Calculated properties

HSE03 run on In4AlSb2P3 (Cm, no. 8) finished: theoretical E_g = 0.68 eV
r²SCAN run on ω-Zr (P6/mmm) finished: volume = 23.1 Å³ per atom; vs lab value: Zr (Im-3m): volume = 23.72 Å³/atom (diffraction)
SG4 run on Mg2ScPt3 (P4/mmm, no. 123) finished: lowest Γ-point phonon frequency excluding acoustic modes (imaginary reported as negative) = 85.00 1/cm
LDA run on Au2AgCuIn2 (C2, no. 5) finished: density of electronic states g(E) within roughly 0.2 eV on either side of the Fermi level = 0.255 states/eV per atom
HSE06+D3(BJ) run on Mg6TeS5 (Cm, no. 8) finished: volume = 23.6 Å³ per atom
SevenNet-l3i5 (machine-learned potential) run on Cd3Sc3As3SeS2 (Cm, no. 8) finished: heat of formation = -0.79 eV atom⁻¹
PBEsol run on Ag2Ni3In (R-3m, no. 166) finished: elastic stiffness c33 = 187.5 GPa, elastic stiffness c44 = 46.21 GPa, direction-averaged Drude plasma frequency = 3.922 eV, basal-plane Drude plasma energy ħω_p = 4.035 eV, bare c-axis plasma frequency ω_p,c = 3.686 eV, direction-averaged ρλ = 11.12 10⁻¹⁶ Ω m²
r²SCAN run on Sc2HfO (P63/mmc, no. 194) finished: density of electronic states g(E) within roughly 0.2 eV on either side of the Fermi level = 0.796 states/eV per atom
HSE06 run on SrHg2In2 (I4/mmm, no. 139), constrained to the SrHg2Al2 lattice finished: lowest Γ-point phonon frequency excluding acoustic modes (imaginary reported as negative) = 47.43 1/cm
PET-OMAD-S (machine-learned potential) run on ScAgTe2 (P-3m1, no. 164) finished: heat of formation = -0.78 eV atom⁻¹
MS0 run on HgTe (P63/mmc) finished: volume = 27.5 Å³ per atom; vs lab value: HgTe (F-43m): volume = 33.50 Å³/atom (diffraction)
HSE06 run on BeZn2S3 (Imm2, no. 44), pressurized to 3 GPa finished: theoretical minimum direct energy gap = 4.222 eV
PBEsol run on TlBi (P4/mmm, no. 123) finished: crystallographic density D_x = 11.46 g/cc, mean NN distance = 3.406 angstrom, unit cell dimension a = 3.406 angstrom, unit-cell edge length c = 5.165 angstrom, mean distance d_avg of the 12 nearest atoms from the Tl site = 3.490 angstrom
HSE06 run on La2PtPdP2 (P-6m2, no. 187), (0001) plane strained biaxially by -2% finished: theoretical E_g = 0.00 eV
HSE06 run on RaS2 (C2/c) finished: theoretical E_g = 2.87 eV
HISS run on LuCo2Ge2 (I4/mmm, no. 139), +1.5% [001] uniaxial strain (remark: without LO-TO splitting) finished: highest Γ-point phonon frequency = 337 1/cm
HLE17 run on SrAlSi (Cmcm) finished: density of electronic states g(E) within roughly 0.2 eV on either side of the Fermi level = 0.480 states/eV per atom
BLYP run on Fe2BiSbO8 (Immm, no. 71), +0.8% [100] uniaxial strain (remark: doubtful: the gap is so narrow that the bands may be crossed or inverted) finished: theoretical E_g = 0.05 eV
r²SCAN run on La3In2Ga (P-3m1, no. 164), +1.5% [11-20] uniaxial strain finished: density of electronic states g(E) within roughly 0.2 eV on either side of the Fermi level = 0.501 states/eV per atom, strain energy = 1.292 meV per atom, uniaxial stress (+ tensile, − compressive) = 0.887 GPa
DD-RSH-CAM+SOC run on Sc4Cu4O4SSe3 (P4mm) finished: theoretical minimum direct energy gap = 2.785 eV
MACE-MPA-0+D3(BJ) (machine-learned potential) run on ZnHg3W2O8 (P1, no. 1) finished: volume = 16.1 Å³ per atom
HSE06 run on Mg4SnS3Se2 (Imm2, no. 44) finished: electron effective mass m* = 0.33 m_e
LDA run on HfTaW2C4 (Cmmm, no. 65) (remark: doubtful: it includes the strain energy of another functional's geometry) finished: heat of formation = -0.40 eV atom⁻¹
PBEsol run on IrCuGa4 (P4/mmm, no. 123) finished: elastic stiffness c33 = 143.7 GPa, elastic stiffness c44 = 32.90 GPa, direction-averaged Drude plasma frequency = 7.081 eV, basal-plane Drude plasma energy ħω_p = 7.275 eV, bare c-axis plasma frequency ω_p,c = 6.676 eV, direction-averaged ρλ = 8.823 10⁻¹⁶ Ω m²
HSEsol run on SrMgCo2Si2 (P-3m1, no. 164) (remark: doubtful; without LO-TO splitting) finished: highest Γ-point phonon frequency = 356 1/cm
SCAN run on RhNi2AgAl4 (P4/mmm, no. 123) finished: theoretical E_g = 0.00 eV
r²SCAN run on Ba3HfZrTiO9 (P3m1, no. 156), (0001) plane strained biaxially by +1% finished: lowest Γ-point phonon frequency excluding acoustic modes (imaginary reported as negative) = 87.55 1/cm
PBEsol run on CaCuAgIn (F-43m, no. 216) (remark: without LO-TO splitting) finished: highest Γ-point phonon frequency = 216 1/cm
r2SCANh run on SnSi11 (Pmm2, no. 25), constrained to the GeSi11 lattice finished: theoretical minimum direct energy gap = 0.818 eV
r2SCAN+rVV10 run on hexagonal Sb2Te (P-3m1) finished: density of electronic states g(E) within roughly 0.2 eV on either side of the Fermi level = 0.071 states/eV per atom
rVV10 run on Hf2TiS2Se4 (P3m1, no. 156), (0001) plane strained biaxially by -4.5% finished: lowest Γ-point phonon frequency excluding acoustic modes (imaginary reported as negative) = 20.07 1/cm
HSE06 run on AgCuSb (F-43m) finished: density of electronic states g(E) within roughly 0.2 eV on either side of the Fermi level = 0.286 states/eV per atom, average Fermi velocity = 11.88 10⁵ m/s